Computed values

crystal, space group, case, experimental value, theory, volume [Å³/atom]
WMoGeSi3, "P4mm, tetragonal", +1.5% (001) biaxial strain, -, r2SCAN, 14
PdS2Br6, P-1, at 4 GPa, -, r²SCAN+rVV10, 24
ordered Hf0.5Ti2.5C2, "P3m1, trigonal", -, -, PET-OMat-S (machine-learned potential), 13
MnCoP, P4/nmm, -, MnCoP (Pnma): volume 11.64 Å³/atom (diffraction), r²SCAN+rVV10, 12